First-principles data

Ag$_2$TaNbO$_6$ (space group R3)
functional: GGA-PBEsol
average volume per atom: 12.0 Å³ per atom

cubic BaZrO$_3$ (space group Pm$\bar{3}$m)
functional: r²SCAN
average volume per atom: 14.9 Å³ per atom
expt.: volume 14.73 Å³/atom (diffraction)

Pt$_3$Pd$_4$NiSi$_8$ (space group Pm), at 6 GPa
functional: PET-OMAD-S (machine-learned potential)
average volume per atom: 13.9 Å³ per atom

Ti$_2$WC$_2$Si (space group P6$_3$mc)
functional: PET-MAD-S 1.6 (machine-learned potential)
lowest optical phonon frequency at Γ (imaginary shown as negative): 65.63 cm⁻¹

cubic perovskite PbSnO$_3$
functional: GGA-PBE
average electron effective mass: 0.23 m_e

InGaAl4N6 (space group Cm, No. 8), -0.75% strain applied along the [100] axis
functional: GGA-PBEsol
unit-cell parameter a: 11.65 Å
b: 3.188 Å
lattice parameter c: 7.583 Å
mass density: 4.591 g/cm3
average nearest-neighbor distance ⟨d$_{NN}$⟩: 1.908 Å
shortest Al nearest-neighbour distance: 1.857 Å

SnBiSbTe$_4$ (space group R3m)
functional: rVV10
remark: doubtful: the gap is so narrow that the bands may be inverted
average electron effective mass: 0.11 m_e

HfZr$_2$O$_6$ (space group P$\bar{3}$m1), at 2 GPa
functional: GGA-PBE
calculated bandgap energy: 3.43 eV

In$_3$PAs$_2$ (space group P3m1)
functional: GGA-PBEsol
average volume per atom: 27.3 Å³ per atom

RuCo (space group C2/m)
functional: GGA-PBE
mean density of states in a window of roughly ±0.2 eV centred on E$_F$: 1.290 states/eV per atom
mean Fermi velocity ⟨v$_F$⟩: 3.089 10⁵ m/s
spin polarization near the Fermi level: 7.48 %
largest on-site spin moment: 0.981 Bohr magnetons

Cs$_4$BaBr$_6$ (space group R$\bar{3}$c), +2.4% uniaxial strain along [11-20]
functional: GGA-PBEsol
calculated bandgap energy: 4.51 eV

Mg$_2$SnGeO$_4$ (space group Cm), -2% uniaxial strain along [100]
functional: rev-vdW-DF2
unit-cell parameter a: 4.295 Å
b: 4.343 Å
lattice parameter c: 11.06 Å
mass density: 4.893 g/cm3
average nearest-neighbor distance ⟨d$_{NN}$⟩: 2.059 Å
shortest Ge nearest-neighbour distance: 1.924 Å